{"formula": "Ti4Cu3", "sg": "I4/mmm", "xc": "MACE-MPA-0 (machine-learned potential)", "remark": "without LO-TO splitting", "highest-frequency Γ mode without LO–TO splitting [1/cm]": 291}
{"formula": "chalcopyrite copper aluminum sulfide", "xc": "PBEsol+D3(BJ)", "average electron effective mass [m0]": 0.42, "experiment": "electron mass 0.12 m_e (single crystal, exciton reflectivity analysis)"}
{"formula": "Ag2Mo2O7", "sg": "P-1", "case": "-2% biaxial strain in the (100) plane", "xc": "GW (G0W0 from r²SCAN)", "calculated bandgap [eV]": 3.64, "experiment": "unstrained Ag2Mo2O7 (P-1): band gap 2.63 eV (diffuse reflectance)"}
{"formula": "CaGeH6", "sg": "R-3", "xc": "DFT-PBEsol", "volume [Å^3/atom]": 9.5}
{"formula": "SbCr2AlO6", "sg": "R3", "xc": "DFT-PBEsol", "lowest ω_opt(Γ) (< 0 if imaginary) [1/cm]": 129.2}
{"formula": "orthorhombic chromium monoboride", "case": "+3% shear strain between [001] and [100]", "xc": "MGGAC", "N(E) within ~0.2 eV of E_F [states/eV per atom]": 0.607, "mean carrier speed at the Fermi energy [10⁵ m/s]": 3.563}
{"formula": "BaSiV2O8", "sg": "P-3m1", "xc": "DFT-r2SCAN", "bulk modulus [GPa]": 88}
{"formula": "HgI", "sg": "I4/mmm", "xc": "MGGAC", "calculated bandgap [eV]": 2.50, "experiment": "band gap 2.37 eV (at 300 K, by optical absorption, on a single crystal)"}
{"formula": "PdRh2Sr2", "sg": "Immm", "xc": "DFT-r2SCAN", "volume [Å^3/atom]": 22.7}
{"formula": "Ag4Mg2CaSr", "sg": "Pmm2", "case": "+2.4% biaxial strain in the (010) plane, other dimensions held", "xc": "PET-MAD-S 1.6 (machine-learned potential)", "energy relative to the unstrained structure [meV/atom]": 6.838, "average in-plane normal stress (+ tensile, − compressive) [GPa]": 1.788}
{"formula": "RhRbCs3O4", "sg": "Cm", "case": "+5.4% shear strain between [010] and [100]", "xc": "mBEEF", "largest atomic spin magnetic moment [μ_B]": 1.622}
{"formula": "C9Fe3O9Te2", "sg": "P-1", "case": "at 1 GPa", "xc": "rMS-RPBEl", "remark": "doubtful", "harmonic mean of the directional hole effective masses [m0]": 4.703}
{"formula": "InMo3Cr2V6", "sg": "Immm", "case": "at 12 GPa", "xc": "r²SCAN+SOC", "N(E) within ~0.4 eV of E_F [states/eV per atom]": 0.729}
{"formula": "Ag2Te2S", "sg": "C2/m", "case": "-1.5% uniaxial strain along [010]", "xc": "DFT-r2SCAN", "volume [Å^3/atom]": 27.2}
{"formula": "Fe3SiO", "sg": "Cmcm", "xc": "HISS", "volume [Å^3/atom]": 12.0}
{"formula": "caesium hexafluorosilicate", "sg": "Fm-3m", "case": "+2% biaxial strain in the (111) plane", "xc": "evGW0@PBEsol", "calculated E_g^dir [eV]": 11.37}